Q: What does revPBE give for CoPt2Ni (Pmmm)?
A: The net moment is 0.83 μB/atom.

Q: What does GLLB-SC give for Zn3SSeTe (P3m1) ((0001) in-plane biaxial strain of -0.75%)?
A: The calculated band gap is 0.80 eV.

Task: estimate the SevenNet-l3i5+D3(BJ) (machine-learned potential) result for ordered MoS0.25Se1.75 (P3m1) ((0001) in-plane biaxial strain of +0.8%).
Answer: volume 19.9 Å³/atom

Q: What does HSE06 give for lead(II) fluoride (PbF2) (Fm-3m)?
A: The calculated smallest direct gap is 5.745 eV.
As measured, PbF2 (Fm-3m) has a band gap of 5.0 eV (CaF2 type, approximate).

Task: estimate the PBEsol result for buetschliite (K2CaC2O6) ((10-10) in-plane biaxial strain of -2%) (remark: without LO-TO splitting).
Answer: top optical phonon 1430 cm-1
Experimentally, unstrained K2CaC2O6 (R-3m) has a highest zone-centre phonon of 1401 cm⁻¹ (Raman spectroscopy).

Q: What does PBEsol give for orthorhombic magnesium germanium nitride ((001) in-plane biaxial strain of +3%)?
A: The longest distance from N to its first shell of neighbours is 2.159 Å and the strain normal to the (001) plane is -2.017 %.

Task: estimate the PBE result for SiGe (R3m) (-0.5% biaxial strain in the (11-20) plane).
Answer: calculated band gap 0.41 eV
In the lab, Si0.5Ge0.5 (alloy, amorphous) shows an optical gap of 1.45 eV (film, hydrogenated a-Si,Ge:H, about 50 at.% Ge, glow discharge, Tauc plot).

Q: What does PBEsol give for AlCu (P6_3/mmc) (with the lattice vectors of SnCu) (remark: without LO-TO splitting)?
A: The top optical phonon is 230 cm-1.

Task: estimate the PBE0@PBE result for a sheet of InSbSe2Te (on the lattice of BiSbSe2Te) (remark: doubtful).
Answer: electron affinity 4.51 eV

Q: What does LDA give for VAg3 (Pm-3m) (-0.5% uniaxial strain along [111])?
A: The net moment is 0.84 μB/atom.

Q: What does PBEsol give for AlTaTe4 (P-6m2) (remark: doubtful: it includes the strain energy of another functional's geometry)?
A: The energy of formation is -0.16 eV/atom.

Task: estimate the HSE06@PBE result for HfSn3O8 (Fmm2) (under 3 GPa pressure).
Answer: calculated band gap 4.60 eV